As measured, Co9S8 (Fm-3m) has a volume of 14.39 Å³/atom (diffraction). We ran DFT (r2SCAN) on cobalt pentlandite (Co₉S₈) and found that its cell volume per atom is 13 Å³ per atom.